DFT results

formula & space group & system & measured & method & remark & result \\
\hline
calcium monotelluride & Pm$\bar{3}$m & - & CaTe (Fm-3m): volume 31.93 Å³/atom (diffraction) & DFT-PBEsol & - & V/N 28.8 A^3/atom \\
ordered PbS$_{0.5}$Se$_{0.5}$ & - & 2D sheet, uniaxial ΔL/L$_0$ = +2% along the in-plane direction orthogonal to a shortest lattice vector & - & DFT-PBEsol & doubtful & electron affinity χ 3.21 eV \\
Sn$_3$GeSi$_2$ & P3m1 & - & - & DFT-PBE & - & V/N 28.5 A^3/atom \\
Fe$_5$B$_2$Si & I4/mcm & +1.5% [001] uniaxial strain & - & DFT-PBEsol & - & mean density of states in a window of roughly ±0.4 eV centred on E$_F$ 0.858 states/eV per atom; spin polarisation of the electronic states near the Fermi level -40.49 %; max. atomic spin moment m$_s$ 2.103 Bohr magnetons \\
Li2AgNbO4 & P-6m2 & - & - & DFT-PBEsol & - & V/N 12.7 A^3/atom \\
Cd2Hg2STe3 & Pm & - & - & DFT-PBEsol & doubtful & Hill-averaged shear modulus G$_H$ 13.91 GPa; VRH-averaged elastic modulus E 37.82 GPa; Poisson's ratio from the Hill-averaged bulk and shear moduli 0.359; v$_L$ (polycrystal) 3.058 km s⁻¹; transverse wave speed c$_T$ in a polycrystalline solid 1.434 km s⁻¹; Debye temperature from elastic constants 151.5 K \\
ordered TiSe$_{0.5}$S$_{0.5}$ & Pmm2 & (010) plane strained biaxially by +1.2% & - & DFT (LDA) & - & first-shell S bond distance (max.) 2.474 Å; perpendicular strain ε$_⊥$ along the (010) normal -0.877 % \\
MgZn5S5Te & P3m1 & - & - & DFT-PBE & - & ΔE$_f$ -0.75 eV per atom \\
La$_2$PbHfO$_6$ & P4/mmm & - & - & DFT-PBEsol & - & ΔE$_f$ -2.46 eV per atom \\
Sr$_2$TiNbO$_6$ & P4/mmm & (001) plane strained biaxially by -3% & - & DFT-PBE & - & mean density of states in a window of roughly ±0.2 eV centred on E$_F$ 0.193 states/eV per atom; strain energy per atom 30.37 meV atom⁻¹; average of the two in-plane principal stresses (tension taken as positive) -13.14 GPa \\
V$_2$Se$_8$I & I422 & -1.5% [110] uniaxial strain & - & DFT-PBE & - & mean lateral strain ε$_{lat}$ 0.341 % \\
Zr$_5$HfCN$_5$ & P3m1 & -1.5% [1$\bar{1}$00] uniaxial strain & - & PET-OMat-S (machine-learned potential) & - & strain energy per atom 2.748 meV atom⁻¹; uniaxial stress (tension positive) -4.842 GPa \\